Simulation summary

α-SeO2, absolute temperature 300 K
functional: r2SCAN+rVV10
lattice thermal conductivity κ_L: 2.5 W m⁻¹ K⁻¹
isotopically pure κ_ph: 2.5 W m⁻¹ K⁻¹
lattice thermal conductivity κ_L for 100 nm grains: 2.2 W m⁻¹ K⁻¹
phonon thermal diffusivity: 1.2 mm²/s
C_V: 2.16 MJ/(m³ K)
mode-heat-capacity-weighted average anharmonic linewidth as a percentage of frequency: 3.1

GaSe2 in P-1, at 600 K
functional: r2SCAN+rVV10
lattice thermal conductivity along the a axis: 3.0 W m⁻¹ K⁻¹
κ_L,b: 0.50 W m⁻¹ K⁻¹
lattice thermal conductivity along the c axis: 2.0 W m⁻¹ K⁻¹

BaTi2F10 in C2/c, monoclinic, absolute temperature 300 K
functional: DFT (r2SCAN)
lattice thermal conductivity κ_L: 1.2 W m⁻¹ K⁻¹
isotopically pure κ_ph: 1.2 W m⁻¹ K⁻¹
lattice thermal conductivity κ_L for 100 nm grains: 1.1 W m⁻¹ K⁻¹
phonon thermal diffusivity: 0.48 mm²/s
C_V: 2.47 MJ/(m³ K)
mode-heat-capacity-weighted average anharmonic linewidth as a percentage of frequency: 6.4

CaMg2CrN4 in Pmn21, orthorhombic, absolute temperature 300 K
functional: DFT (r2SCAN)
lattice thermal conductivity along the a axis: 13 W m⁻¹ K⁻¹
κ_L,b: 7.9 W m⁻¹ K⁻¹
lattice thermal conductivity along the c axis: 10 W m⁻¹ K⁻¹

Ru5Si3 in Pbam, at 600 K
functional: DFT (r2SCAN)
remark: metallic, and in good metals electrons carry most of the heat; by r2SCAN, their part is 9.7 W/(m K) at 300 K; the lattice part leaves out scattering by electrons, so may be too high
lattice thermal conductivity along the a axis: 1.8 W m⁻¹ K⁻¹
κ_L,b: 2.0 W m⁻¹ K⁻¹
lattice thermal conductivity along the c axis: 2.4 W m⁻¹ K⁻¹

TaN in I41md, tetragonal, absolute temperature 600 K
functional: DFT (r2SCAN)
lattice thermal conductivity along the a axis: 220 W m⁻¹ K⁻¹
κ_L,b: 220 W m⁻¹ K⁻¹
lattice thermal conductivity along the c axis: 110 W m⁻¹ K⁻¹

HfO2 in Pmn21, at 600 K
functional: DFT (r2SCAN)
lattice thermal conductivity κ_L: 6.3 W m⁻¹ K⁻¹
isotopically pure κ_ph: 6.3 W m⁻¹ K⁻¹
lattice thermal conductivity κ_L for 100 nm grains: 4.5 W m⁻¹ K⁻¹
phonon thermal diffusivity: 1.8 mm²/s
C_V: 3.43 MJ/(m³ K)
mode-heat-capacity-weighted average anharmonic linewidth as a percentage of frequency: 4.4

InGa7O12 in P-1, at 300 K
functional: DFT (r2SCAN)
lattice thermal conductivity κ_L: 11 W m⁻¹ K⁻¹
isotopically pure κ_ph: 11 W m⁻¹ K⁻¹
lattice thermal conductivity κ_L for 100 nm grains: 5.7 W m⁻¹ K⁻¹
phonon thermal diffusivity: 3.8 mm²/s
C_V: 2.81 MJ/(m³ K)
mode-heat-capacity-weighted average anharmonic linewidth as a percentage of frequency: 1.4

KLiYF5 in P21/c, monoclinic, absolute temperature 300 K
functional: DFT (r2SCAN)
lattice thermal conductivity κ_L: 2.0 W m⁻¹ K⁻¹
isotopically pure κ_ph: 2.0 W m⁻¹ K⁻¹
lattice thermal conductivity κ_L for 100 nm grains: 1.7 W m⁻¹ K⁻¹
phonon thermal diffusivity: 0.75 mm²/s
C_V: 2.63 MJ/(m³ K)
mode-heat-capacity-weighted average anharmonic linewidth as a percentage of frequency: 4.2

BiCoSbO6 in P42nm, tetragonal, absolute temperature 600 K
functional: r2SCAN+U
lattice thermal conductivity along the a axis: 6.3 W m⁻¹ K⁻¹
κ_L,b: 6.3 W m⁻¹ K⁻¹
lattice thermal conductivity along the c axis: 6.6 W m⁻¹ K⁻¹

MgMnTiS4 in Imma, orthorhombic, absolute temperature 300 K
functional: DFT (r2SCAN)
remark: metallic, and in good metals electrons carry most of the heat; the lattice part leaves out scattering by electrons, so may be too high
lattice thermal conductivity κ_L: 2.7 W m⁻¹ K⁻¹
isotopically pure κ_ph: 2.7 W m⁻¹ K⁻¹
lattice thermal conductivity κ_L for 100 nm grains: 1.9 W m⁻¹ K⁻¹
phonon thermal diffusivity: 1.4 mm²/s
C_V: 1.88 MJ/(m³ K)
mode-heat-capacity-weighted average anharmonic linewidth as a percentage of frequency: 4.4

OsSbTe in P21/c, monoclinic, absolute temperature 300 K
functional: DFT (r2SCAN)
lattice thermal conductivity κ_L: 21 W m⁻¹ K⁻¹
isotopically pure κ_ph: 22 W m⁻¹ K⁻¹
lattice thermal conductivity κ_L for 100 nm grains: 10 W m⁻¹ K⁻¹
phonon thermal diffusivity: 12 mm²/s
C_V: 1.75 MJ/(m³ K)
mode-heat-capacity-weighted average anharmonic linewidth as a percentage of frequency: 0.18

MgGe2O5 in P-1, triclinic, absolute temperature 300 K
functional: DFT (r2SCAN)
lattice thermal conductivity κ_L: 8.5 W m⁻¹ K⁻¹
isotopically pure κ_ph: 8.6 W m⁻¹ K⁻¹
lattice thermal conductivity κ_L for 100 nm grains: 5.8 W m⁻¹ K⁻¹
phonon thermal diffusivity: 2.9 mm²/s
C_V: 2.88 MJ/(m³ K)
mode-heat-capacity-weighted average anharmonic linewidth as a percentage of frequency: 1.6

wurtzite-derived Mg2SbN3, absolute temperature 600 K
functional: DFT (r2SCAN)
lattice thermal conductivity along the a axis: 17 W m⁻¹ K⁻¹
κ_L,b: 17 W m⁻¹ K⁻¹
lattice thermal conductivity along the c axis: 21 W m⁻¹ K⁻¹

CdZn2S3 in Cc, monoclinic, absolute temperature 300 K
functional: DFT (r2SCAN)
lattice thermal conductivity κ_L: 10 W m⁻¹ K⁻¹
isotopically pure κ_ph: 11 W m⁻¹ K⁻¹
lattice thermal conductivity κ_L for 100 nm grains: 4.0 W m⁻¹ K⁻¹
phonon thermal diffusivity: 5.9 mm²/s
C_V: 1.77 MJ/(m³ K)
mode-heat-capacity-weighted average anharmonic linewidth as a percentage of frequency: 1.4

ZnTiTeO6 in P-31c, trigonal, absolute temperature 600 K
functional: DFT (r2SCAN)
lattice thermal conductivity along the a axis: 2.0 W m⁻¹ K⁻¹
κ_L,b: 2.0 W m⁻¹ K⁻¹
lattice thermal conductivity along the c axis: 1.6 W m⁻¹ K⁻¹

Co5B16 in Pmma, orthorhombic, absolute temperature 300 K
functional: DFT (r2SCAN)
remark: metallic, and in good metals electrons carry most of the heat; the lattice part leaves out scattering by electrons, so may be too high
lattice thermal conductivity κ_L: 15 W m⁻¹ K⁻¹
isotopically pure κ_ph: 16 W m⁻¹ K⁻¹
lattice thermal conductivity κ_L for 100 nm grains: 9.1 W m⁻¹ K⁻¹
phonon thermal diffusivity: 4.4 mm²/s
C_V: 3.44 MJ/(m³ K)
mode-heat-capacity-weighted average anharmonic linewidth as a percentage of frequency: 0.85

Zr3Pd4Bi2Sb2 in I-42m, tetragonal, absolute temperature 600 K
functional: DFT (r2SCAN)
lattice thermal conductivity along the a axis: 3.1 W m⁻¹ K⁻¹
κ_L,b: 3.1 W m⁻¹ K⁻¹
lattice thermal conductivity along the c axis: 3.0 W m⁻¹ K⁻¹

GdScO3 in R-3, rhombohedral, absolute temperature 300 K
functional: DFT (r2SCAN)
lattice thermal conductivity κ_L: 6.8 W m⁻¹ K⁻¹
isotopically pure κ_ph: 6.9 W m⁻¹ K⁻¹
lattice thermal conductivity κ_L for 100 nm grains: 3.8 W m⁻¹ K⁻¹
phonon thermal diffusivity: 2.7 mm²/s
C_V: 2.50 MJ/(m³ K)
mode-heat-capacity-weighted average anharmonic linewidth as a percentage of frequency: 2.0
experiment: GdScO3 (Pnma): thermal conductivity 3.5 W/(m K) (350 K, 3-omega)

Ca4IrO6 in R-3c, rhombohedral, absolute temperature 300 K
functional: DFT (r2SCAN)
lattice thermal conductivity κ_L: 4.0 W m⁻¹ K⁻¹
isotopically pure κ_ph: 4.0 W m⁻¹ K⁻¹
lattice thermal conductivity κ_L for 100 nm grains: 3.2 W m⁻¹ K⁻¹
phonon thermal diffusivity: 1.5 mm²/s
C_V: 2.68 MJ/(m³ K)
mode-heat-capacity-weighted average anharmonic linewidth as a percentage of frequency: 2.4

LaCuO3 in R-3c, at 600 K
functional: DFT (r2SCAN)
lattice thermal conductivity along the a axis: 1.8 W m⁻¹ K⁻¹
κ_L,b: 1.8 W m⁻¹ K⁻¹
lattice thermal conductivity along the c axis: 2.1 W m⁻¹ K⁻¹

LaY2ScSe6 in R3, rhombohedral, absolute temperature 300 K
functional: r2SCAN+rVV10
lattice thermal conductivity along the a axis: 1.5 W m⁻¹ K⁻¹
κ_L,b: 1.5 W m⁻¹ K⁻¹
lattice thermal conductivity along the c axis: 1.9 W m⁻¹ K⁻¹

SnTeSe4 in P2/m, monoclinic, absolute temperature 300 K
functional: r2SCAN+rVV10
lattice thermal conductivity κ_L: 3.8 W m⁻¹ K⁻¹
isotopically pure κ_ph: 3.8 W m⁻¹ K⁻¹
lattice thermal conductivity κ_L for 100 nm grains: 2.6 W m⁻¹ K⁻¹
phonon thermal diffusivity: 2.6 mm²/s
C_V: 1.47 MJ/(m³ K)
mode-heat-capacity-weighted average anharmonic linewidth as a percentage of frequency: 2.8

CuCd2GaSe4 in I-42m, tetragonal, absolute temperature 300 K
functional: r2SCAN+rVV10
lattice thermal conductivity along the a axis: 3.9 W m⁻¹ K⁻¹
κ_L,b: 3.9 W m⁻¹ K⁻¹
lattice thermal conductivity along the c axis: 3.3 W m⁻¹ K⁻¹